When α-rhombohedral B (under uniaxial strain of +1.5% in the [1-100] direction) is calculated with PBE0@PBE, the calculated minimum direct band gap is 3.064 eV. Measurements on B (amorphous) find a smallest direct gap of 1.38 eV (film, from spectral dependence of imaginary permittivity, optical constants).
We ran r²SCANh on Ca2Ti2MnO8 (C2/m) (-1% biaxial strain in the (001) plane) and found that its maximum spin magnetic moment on a single atom is 2.570 Bohr magnetons.
When PtTi3 (#223) (+3% strain along [111], no Poisson relaxation) is calculated with LDA, the calculated band-gap energy is 0.00 eV. Experiment gives unstrained PtTi3 (A15, Pm-3n) a band gap of 0 eV (a metal, no gap).
We ran PET-OMat-S (machine-learned potential) on Ba2PCl (#166) (under uniaxial strain of +4.5% in the [1-100] direction) and found that its lowest zone-center optical phonon frequency (negative if imaginary) is 56.82 cm-1.
We ran EAM (force field) on AlCu7 (#166) (-2.4% biaxial strain in (11-20), no Poisson relaxation) and found that its total energy per atom referenced to zero strain is 15.35 meV atom⁻¹ and its mean in-plane stress σ∥ (positive = tensile) is -8.920 GPa.
We ran GGA-PBE on B1 LiH (under uniaxial strain of +3% in the [110] direction) and found that its total energy per atom referenced to zero strain is 1.680 meV atom⁻¹ and its uniaxial stress (tension positive) is 2.597 GPa.
We ran LDA on Ti3N2O3 (#36) and found that its calculated band-gap energy is 1.71 eV.
We ran r²SCAN on PtGe2 (Cmce) and found that its V/N is 17.5 Å³/atom. As measured, PtGe2 (Pnnm) has a volume of 17.39 Å³/atom (diffraction).